{"compound": "monoclinic YSbF8", "space_group": "No. 15", "method": "DFT (PBE)", "volume per atom [Å³/atom]": 18.4}
{"compound": "CsRbTaSbO6", "space_group": "C2/m", "method": "DFT (r2SCAN)", "calculated VBM–CBM gap [eV]": 4.10}
{"compound": "cubic ordered TlBr0.5Cl0.5", "space_group": "No. 227", "method": "r2SCAN+rVV10", "net magnetization [μB/atom]": 0.00}
{"compound": "monoclinic Sn3Sc2Cs2O10", "space_group": "No. 12", "method": "DFT (r2SCAN)", "bulk modulus B [GPa]": 108}
{"compound": "SrLuO(PO4)", "space_group": "C2/c", "method": "r2SCAN+rVV10", "volume per atom [Å³/atom]": 13.8}
{"compound": "SrI2", "space_group": "Pnma", "measured": "volume 42.38 Å³/atom (diffraction)", "method": "vdW-DF3-opt2", "volume per atom [Å³/atom]": 41.6}
{"compound": "hexagonal Ni5Zr", "space_group": "No. 191", "measured": "Ni5Zr (F-43m): formation enthalpy -210 kJ/mol", "method": "DFT (r2SCAN)", "E_form [eV per atom]": -0.27}
{"compound": "hexagonal AlPbLiF6", "space_group": "No. 182", "method": "DFT (r2SCAN)", "E_form [eV per atom]": -3.30}
{"compound": "tetragonal Zn4Au3Ir", "space_group": "No. 139", "method": "DFT (r2SCAN)", "density ρ [g/cm^3]": 14.44, "energy relative to competing phases [meV/atom]": 3, "atomization energy per atom [eV per atom]": 3.14, "density of states at the Fermi level [per eV per atom]": 0.26}
{"compound": "monoclinic Mo2ScCuO8", "space_group": "No. 12", "method": "hybrid DFT (HSE06)", "calculated VBM–CBM gap [eV]": 3.46}
{"compound": "cubic GaW2Ta", "space_group": "No. 225", "method": "DFT (r2SCAN)", "volume per atom [Å³/atom]": 16.0}
{"compound": "orthorhombic BaWO4 (barium tungsten oxide)", "space_group": "No. 36", "method": "G₀W₀@r2SCAN (with r2SCAN's spin-orbit coupling added)", "calculated min. direct gap (G0W0, incl. SOC) [eV]": 3.98, "calculated minimum direct gap minus fundamental gap from G0W0 with spin-orbit coupling [eV]": 0.24}